HfSi3C2Ge2 (P3m1), P = 4 GPa / MS2 / near-Fermi-level density of states (DOS, window half-width ≈ 0.2 eV) 0.257 states/eV per atom
L12 Ni3Au / EAM (force field) / average volume per atom 12.4 Å^3/atom
BaCu (Pm-3m) / DFT-PBE / average volume per atom 31.3 Å^3/atom
Ga5Al3N3As5 (P3m1) / PET-OMAD-S (machine-learned potential) / second-order elastic constant C44 37.24 GPa
yttrium orthoaluminate (YAlO3) (R-3c), biaxially strained by +2.25% in the (0001) plane, cell otherwise fixed / DFT-PBEsol / lowest Γ-point phonon frequency excluding acoustic modes (imaginary reported as negative) 40.88 cm⁻¹
Al2NP (P-6m2) / DFT (LDA) / direction-averaged hole mass m_h (harmonic mean) 1.102 m_0
Ca2Hf2SiCl5 (Immm), lattice fixed to that of Sr2Hf2SiCl5 / DFT-PBEsol / average nearest-neighbour interatomic distance 2.644 Å / average distance from the Ca site to its 7 nearest neighbors 2.906 Å
Ta3VO10 (Pm), +1% axial strain in the [100] direction / DFT (r2SCAN) / average volume per atom 13.5 Å^3/atom
FeZnAsCl (Cm) / PBE+D3(BJ) / average volume per atom 22.3 Å^3/atom
silicon carbide (SiC) (Imm2), (001) plane strained biaxially by -3% / GFN1-xTB (tight binding) / calculated minimum vertical band gap 0.807 eV; vs observed: unstrained SiC (3C, F-43m): smallest direct gap = 6.0 eV (298 K)
CsCu2Br3 (Cmcm) / DFT-PBE / lowest Γ-point phonon frequency excluding acoustic modes (imaginary reported as negative) -36.50 cm⁻¹ / mean electronic dielectric constant ε_∞ 3.510 / polarization-averaged long-wavelength refractive index 1.873
Ge3Si3N8 (C2), (010) plane strained biaxially by +1% / DFT-PBEsol / maximum distance from N to its first-shell neighbors 1.872 Å / relative change in the (010) interplanar spacing -1.097 %
Pb3CdSn2Se6 (Cmmm) / DFT (r2SCAN) / formation enthalpy -0.57 eV/atom
BaTiO3 (Amm2) / SevenNet-l3i5+D3(BJ) (machine-learned potential) / average volume per atom 13.1 Å^3/atom; vs observed: volume = 12.87 Å³/atom (diffraction)
Cd2Zn3O5 (R3m) / DFT-PBE / lattice constant a 3.391 Å / c-axis length 42.58 Å / crystallographic density D_x 5.887 g/cm^3 / average nearest-neighbour interatomic distance 2.033 Å / shortest bond length from O to its first coordination sphere 1.967 Å / maximum distance from O to its first-shell neighbors 2.229 Å
LaYTa2O8 (C2), (100) plane strained biaxially by -2.4% / DFT-PBEsol / maximum distance from Ta to its first-shell neighbors 1.956 Å / relative change in the (100) interplanar spacing 1.911 %
Ba2Cu2CS (P-6m2) / r2SCAN+rVV10 / near-Fermi-level density of states (DOS, window half-width ≈ 0.2 eV) 0.194 states/eV per atom
InLiZnS2 (I-4m2) / HSE06@PBE / calculated minimum vertical band gap 2.116 eV
BaCa2S3 (P-3m1), on the lattice of BaSr2S3 / DFT-PBEsol / ε(0) 17.5
MoNbN2 (P4/mmm) / PW91 (remark: doubtful: it includes the strain energy of another functional's geometry) / ΔE (vs. P-6m2 phase) 86.50 meV atom⁻¹
La2CdPb (Amm2) / PET-OMat-S (machine-learned potential) / formation enthalpy -0.46 eV/atom
SiSn (Pmma) / DFT-PBEsol / average volume per atom 27.1 Å^3/atom
Na2H6SnS6, nanosheet / PBEsol+D3(BJ) / E_vac − E_VBM 5.65 eV
Ga6Al2NP7 (Pm), +1.6% biaxial strain in the (100) plane / DFT-PBE / direction-averaged hole mass m_h (harmonic mean) 0.224 m_0 / energy relative to the unstrained structure 4.994 meV atom⁻¹ / mean in-plane stress (negative in compression) 2.699 GPa